Simulation summary

Compound	Space group	Case	Method	Remark	Result	measured
Ca2MgP2	Pmc21	-	HSE06	-	computed direct band gap 1.99 eV	-
MnAl2Te4	I-42m	-	HSE06	-	computed direct band gap 2.08 eV	-
defect chalcopyrite CdIn2Te4	I-4	-	HSE06	-	computed direct band gap 1.69 eV; density 5.55 g/cc; E_compound − E_competing phases -18 meV/atom	smallest direct gap 1.25 eV (293 K, unpolarized, optical absorption), density 5.9 g/cm³ (defect chalcopyrite)
lithium hexahydroxyplatinate (Li₂Pt(OH)₆)	P3̄, #147	-	HSE06	-	computed direct band gap 4.57 eV	-
BaAg2O2	I41/amd	-	r2SCANh	-	computed direct band gap 2.92 eV; density 6.92 g/cc; E_compound − E_competing phases -8 meV/atom	-
Fr₂TeAt₆	Fm3̄m, #225	-	HSE06	-	computed direct band gap 1.48 eV	-
NdN	P63mc	-	PBE	4f levels left out	computed direct band gap 1.91 eV	-
K₂(AsF₆)F	Cmcm, #63	-	r2SCAN	-	computed direct band gap 4.43 eV	-
CsK₃Se₂	P3̄m1, #164	-	HSE06	-	computed direct band gap 2.88 eV	-
Cu₄TiS₄	I4̄2m, #121	-	r2SCAN	-	computed direct band gap 1.48 eV	-
NbS₄	P1̄, #2	no spin	HSEsol	-	computed direct band gap 1.61 eV; density 2.94 g/cc	NbS4 (amorphous): density 3.38 g/cm³ (mechanochemically prepared powder, gas pycnometry)
Cs₃HgBr₅	Pnma, #62	-	HSE06	-	computed direct band gap 3.38 eV	-
Li₂PdTeO₆	R3, #146	-	r2SCAN	-	computed direct band gap 2.34 eV	-
MgMnCrO₄	C2/c, #15	-	r2SCAN+U	-	computed direct band gap 1.42 eV	-
Li₄HgS₃	P4/mmm, #123	-	HSE06	-	computed direct band gap 3.56 eV	-
AcCuOSe	P4/nmm, #129	-	r2SCANh	-	computed direct band gap 2.43 eV; density 8.23 g/cc; E_compound − E_competing phases -64 meV/atom	-
Na2Ca2(CO3)3	Amm2	-	HSE06	-	computed direct band gap 6.66 eV	optical gap 6.05 eV (powder, UV cutoff edge in diffuse reflectance)
bromine(I) chloride (BrCl)	P2, #3	-	HSE06	-	computed direct band gap 1.18 eV	-
GaNbBr₆	R3̄, #148	-	HSE06	-	computed direct band gap 0.94 eV	-
CsAlSbCl₇	P3m1, #156	-	PBE	-	computed direct band gap 4.15 eV	-
beta-sodium hexahydroaluminate	Fm3̄m, #225	-	HSE06	-	computed direct band gap 3.83 eV; density 1.48 g/cc; E_compound − E_competing phases 35 meV/atom	Na3AlH6 (P21/c): density 1.455 g/cm³
NaScTi₂O₆	P2₁/m, #11	no spin	r2SCAN	-	computed direct band gap 2.84 eV	-
calcium lanthanum sulphide (CaLa₂S₄)	Pbam, #55	-	r2SCAN	-	computed direct band gap 1.74 eV	CaLa2S4 (Th3P4 type, I-43d): band gap 2.7 eV (powder)
CsLiBr2	P4/nmm	-	HSE06	-	computed direct band gap 5.63 eV; density 3.67 g/cc; E_compound − E_competing phases 7 meV/atom	-